Simulation summary

Within r2SCAN meta-GGA, hexagonal YZr8 in P6/mmm, No. 191 is found to have a calculated band gap of 0.00 eV.

orthorhombic ZrCoGe in Pnma, No. 62 was studied in HISS, where its calculated band gap equals 0.00 eV.

Y2ScAlN4 in I-4m2 was studied in PET-MAD-S 1.6 (machine-learned potential), where its formation energy equals -1.71 eV per atom.

monoclinic NiPdGe2 in P2_1/m, No. 11 was studied in HSE06 hybrid DFT, where its calculated band gap equals 0.00 eV.

Within MACE-MPA-0 (machine-learned potential), hexagonal HfPtIn in P-62m, No. 189 is found to have an elastic constant C44 of 65.50 GPa, a Poisson's ratio (Hill average) of 0.341, a longitudinal speed of sound in a polycrystal of 3.881 km/s, a transverse speed of sound in a polycrystal of 1.905 km/s and an elastic Debye temperature of 237.4 K.

tetragonal ZrHg2Sb in I-4m2, No. 119 (-1.6% biaxial strain in the (001) plane) was studied in DFT-LDA, where its density of states within about 0.2 eV of the Fermi level equals 0.454 states/eV per atom, its mean Fermi velocity equals 4.750 10⁵ m/s, its energy relative to the unstrained cell equals 5.875 meV/atom and its mean in-plane stress, positive in tension equals -3.089 GPa.

La5As4Bi in I4/mmm was studied in DFT (PBEsol), where its density of states within about 0.2 eV of the Fermi level equals 0.105 states/eV per atom.

Within TASK, tetragonal Mn2Ir4GaAl in P4/mmm, No. 123 is found to have a density of states within about 0.2 eV of the Fermi level of 0.460 states/eV per atom, a spin polarisation near the Fermi level of 73.32 % and a largest spin moment on one atom of 3.984 μB.

Within r2SCAN meta-GGA, rhombohedral Ti3MoN4 in R-3m, No. 166 (+3% biaxial strain in the (0001) plane) is found to have a strain normal to the (0001) plane of -2.560 %.

Within DFT-LDA, a sheet of ZrSnS2Se2 (+1% biaxial strain in its plane) is found to have a density of states within about 0.2 eV of the Fermi level of 0.155 states/eV per atom.

Within DD-r2SCANH, monoclinic AgSbS16F6 in C2/c, No. 15 is found to have a calculated smallest direct gap of 4.630 eV.

orthorhombic Sc2O3 in Pbca, No. 61 (+2.4% biaxial strain in the (100) plane) was studied in DFT (PBEsol), where its mean electron effective mass equals 2.41 electron masses.

Pb4Sn3S7 in Imm2 (-1.5% uniaxial strain along [100]) was studied in HSE06 hybrid DFT, where its volume equals 25.6 Å³ per atom.

Within HSE12s, δ-Ni5Ga3 is found to have a volume of 11.5 Å³ per atom. As measured, it has a volume of 11.92 Å³/atom (diffraction).

cubic Sc4C3 in I-43d, No. 220 (-0.8% biaxial strain in the (110) plane) was studied in SevenNet-l3i5 (machine-learned potential), where its volume equals 13.4 Å³ per atom.

Within DFT-LDA, monoclinic Ba2SrMgS4 in P2/m, No. 10 is found to have a mean electron effective mass of 0.40 electron masses.